First-principles data

Calculations on beta-sodium tetrahydroborate (P4_2/nmc, no. 137) with r2SCANh yield an average volume per atom of 8.9 Å³/atom.
Calculations on MgCr2O4 (Fd-3m) with r2SCAN+U yield an average volume per atom of 10.4 Å³/atom. As measured, MgCr2O4 (Fd-3m) has a volume of 10.33 Å³/atom (diffraction).